Computed values

Crystal & Symmetry & System & Method & Remark & Result & measured \\
\hline
In4AlP5 & R3m & -1% uniaxial strain along [0001] & vdW-DF-cx & - & calculated E$_{g}$ (direct) 1.131 eV & Al0.2In0.8P (P63mc): band gap = 1.8 eV (nanostructure, 300 K, broad cathodoluminescence peak assigned to the shell) \\
HfTiO$_{4}$ (hafnium titanate) & Pmn2$_{1}$, orthorhombic & - & DFT-r2SCAN & doubtful & electron band mass 1.66 m_e & - \\